Computed values

* Mg₂AgGaS₄ (I4̄2m): HSE06 hybrid DFT cell length a 5.735 Å, cell parameter along the c axis 10.77 Å, volumetric mass density 3.322 g/cm3, average nearest-neighbor distance 2.361 Å, average distance d_avg from S to the 4 nearest atoms 2.438 Å
* TaNb₃Ga₂ (Amm2): r2SCAN meta-GGA D(E) averaged from about 0.4 eV below to about 0.4 eV above EF 0.815 states/eV per atom, alloy formation enthalpy from the I4/mmm parent compounds Nb₂Ga and Ta₂Ga -0.100 meV per atom
* Ag₅Cu₃ (Pmm2), Au at the Ag position (next to 7 Ag and 6 Cu), 1 out of 20: SG4 (remark: doubtful: it includes the strain energy of another functional's geometry) substitutional energy -0.33 eV
* In2GaAl2As5 (I-4m2): r2SCAN meta-GGA cell length a 4.127 Å, cell parameter along the c axis 29.31 Å
* Nb₅Pd₂ (I4/mmm), neutral C interstitial, niobium-rich, 35 atoms/cell: PET-MAD-S 1.6 (machine-learned potential) E_form -0.98 eV
* BaGd₂CoO₅ (Immm), Mn at the Co position, 1 out of 4: r2SCAN meta-GGA substitutional energy -1.28 eV
* InGa₂Al₄N₇ (R3m), neutral vacancy on the Al sublattice (site 4 of 4), 42 atoms per supercell: optB88-vdW (remark: doubtful: the moment doesn't fit the electron count, so bands are partly filled on this k-mesh) total spin moment per cell 2.75 μ_B, maximum local spin moment 0.505 μ_B
* Y₂Pt₄CuGe₃ (P4̄m2): DFT (PBEsol) D(E) averaged from about 0.4 eV below to about 0.4 eV above EF 0.553 states/eV per atom
* Mg2NiCoSb2 (Ibam): DFT (PBEsol) formation energy from the elements -0.31 eV/atom
* Ti2NbSi6 (C222), As substituting for Si (14-fold site), 1 in 24: PET-MAD-S 1.6 (machine-learned potential) substitutional energy -0.07 eV
* Sc4PtNi3 (R-3m), (11-20) surface, 4.5 Å film: DFT (PBEsol) work function φ 3.34 eV
* wurtzite MgS (P6₃mc): r2SCAN meta-GGA cell volume per atom 22.6 Å³/atom [measured: MgS (Fm-3m): volume = 17.61 Å³/atom (diffraction)]
* ScGe₂ (Cmcm), As at the Ge position (next to 2 Ge and 6 Sc), 1 out of 36: HSE06 hybrid DFT substitutional energy -0.64 eV
* PbO₂ (C2/m): HSE06 hybrid DFT calculated electronic band gap 0.75 eV [measured: PbO2 (β, P42/mnm): optical gap = 1.7 eV]
* Rb2NaRhBr6 (P-3m1), neutral F interstitial, 30-atom cell, from the pure elements: r2SCAN meta-GGA E_form -0.94 eV
* Y₄ScS₅ (I4/mmm): r2SCAN meta-GGA D(E) averaged from about 0.4 eV below to about 0.4 eV above EF 0.471 states/eV per atom
* HfTi₃Ga₂ (Pmc2₁): DFT (PBEsol) D(E) averaged from about 0.4 eV below to about 0.4 eV above EF 1.159 states/eV per atom, G_Hill 54.59 GPa, Young's modulus E in the Hill approximation 143.3 GPa, isotropic Poisson ratio (VRH) 0.313, speed of sound (longitudinal, polycrystalline) 5.162 km s⁻¹, polycrystalline transverse sound velocity 2.695 km s⁻¹
* SrZnSb₂(0 0 1) slab (Pnma), slab thickness = 11.0 Å: HSE06 hybrid DFT (remark: doubtful) work function φ 4.00 eV
* V₃RuRh₄ (Amm2), Mn at the vanadium position (site 1 of 3), 1 out of 12: DFT (PBEsol) substitutional energy 0.57 eV
* Ti₄Co₇Ge₆ (Im3̄m), W at the Ge position, 1 out of 12: DFT (PBEsol) substitutional energy 1.69 eV
* CrPt₅ (P4/mmm): DFT (PBEsol) bulk modulus 286 GPa
* GdPdBi(1 1 0) slab (F4̄3m), slab thickness = 4.7 Å: r2SCAN meta-GGA surface formation energy 1.01 J m-2
* Na₂LiRhH₆(1 1 0) slab (Fm3̄m), slab thickness = 10.2 Å: HSE06 hybrid DFT calculated electronic band gap 4.06 eV
* Hf₄C₂AsTe(112̄0) slab (P6̄m2), slab thickness = 8.6 Å: HSE06 hybrid DFT D(E) averaged from about 0.2 eV below to about 0.2 eV above EF 0.360 states/eV per atom